DFT results

| formula | space group | system | theory | remark | result | measured |
|---|---|---|---|---|---|---|
| In3Ga2As5 | I-4m2 | - | r2SCANh | - | calculated bandgap energy 0.67 eV | - |
| HgSc4As4Se | R3m | +3% uniaxial strain parallel to [11-20] | LDA | - | mean atomic volume 27.0 Å3/atom | - |
| fcc platinum | - | (111) plane strained biaxially by +2.25% | GFN1-xTB (tight binding) | - | mean atomic volume 17.3 Å3/atom | unstrained Pt (Fm-3m): volume 15.09 Å³/atom (diffraction) |
| LiZrCu4 | F-43m | - | PET-OMat-S (machine-learned potential) | without LO-TO splitting | maximum zone-center phonon frequency (no LO-TO splitting) 354 1/cm | - |
| BaCuSn | Imm2 | - | r2SCAN | - | mean atomic volume 27.9 Å3/atom | - |
| YGe2 | P6/mmm | on the lattice of YSi2 | PET-OMat-S (machine-learned potential) | - | lowest zone-centre optic mode frequency (negative when imaginary) -64.65 1/cm | - |
| Tl4IrO4 | C2/m | - | MACE-MPA-0 (machine-learned potential) | doubtful: it relaxed to a cell whose proportions differ from the given one's by over 8% | mean atomic volume 23.2 Å3/atom | - |
| IrPd | P-6m2 | - | PET-OMat-S (machine-learned potential) | - | lowest zone-centre optic mode frequency (negative when imaginary) 96.76 1/cm | - |
| Na2PbGeSe4 | Cm | - | r2SCAN | - | mean Se NN distance 2.376 Å | - |
| Zn2ZrTiN4 | P2/m | - | PBEsol | - | Hill-averaged shear modulus G_H 60.76 GPa; Young's modulus E in the Hill approximation 166.5 GPa; max. Γ phonon freq. (computed cell) 662.6 1/cm; Poisson's ratio (Hill) 0.370; longitudinal sound velocity v_l (polycrystalline) 6.738 km/s; polycrystalline transverse sound velocity 3.058 km/s | - |
| NbVF6 | I4/mmm | - | HSE06 | - | mean atomic volume 16.5 Å3/atom | - |
| LiAuSn | P63/mmc | - | PBEsol | - | phonon contribution to the basal-plane electrical resistivity at 300 K 20.25 micro-ohm cm; phonon contribution to the c-axis resistivity at 300 K 13.43 micro-ohm cm; EPC constant λ 0.635; electron mean free path λ (300 K) 8.257 nm | - |
| InAlS2 | I4/mcm | - | PET-OMAD-S (machine-learned potential) | - | stiffness matrix element C44 22.69 GPa; Poisson's ratio (Hill) 0.216; longitudinal sound velocity v_l (polycrystalline) 4.266 km/s; polycrystalline transverse sound velocity 2.569 km/s; Θ_D (elastic) 301.5 K | - |
| AuGeAs2 | C2/m | +3% biaxial strain in the (100) plane, other dimensions held | LDA | - | near-Fermi-level density of states (DOS, window half-width ≈ 0.2 eV) 0.327 states/eV per atom; average v_F 8.723 10⁵ m/s | - |
| Cd3HgSe2Te2 | P3m1 | - | HSE06 | - | effective mass of electrons 0.08 m₀ | - |
| NaCl-type barium oxide | - | (001) plane strained biaxially by +1.2% | LDA | - | ΔE vs. the undeformed cell 2.770 meV/atom; average in-plane stress (σ_xx + σ_yy)/2 (tensile > 0) 1.915 GPa | - |
| WAlO4 | C2/m | - | r2SCAN | - | B_0 268 GPa | - |
| BiAsSe | C2/m | under 1 GPa | MACE-MPA-0+D3(BJ) (machine-learned potential) | - | mean atomic volume 26.3 Å3/atom | - |
| Hf6NiGe2 | P-62m | - | MS-PBEl | - | near-Fermi-level density of states (DOS, window half-width ≈ 0.2 eV) 0.859 states/eV per atom | - |
| copper zinc silicon selenide | I-42m | - | PET-OMat-S (machine-learned potential) | - | mean atomic volume 21.8 Å3/atom | - |
| platinum dioxide | P63mc | +2% biaxial (0001) strain at constant perpendicular cell length | evGW@r2SCAN | - | calculated bandgap energy 2.94 eV | PtO2 (P-3m1): band gap 1.3 eV (film, optical) |
| Ni3InSn2 | P6/mmm | (0001) plane strained biaxially by -3% | LDA | - | near-Fermi-level density of states (DOS, window half-width ≈ 0.2 eV) 0.385 states/eV per atom | - |
| InGaPBi | P2221 | - | LDA | - | mean atomic volume 27.3 Å3/atom | - |
| Zn4SeTe3 | I-42m | - | PBEsol | - | lowest zone-centre optic mode frequency (negative when imaginary) 56.15 1/cm | - |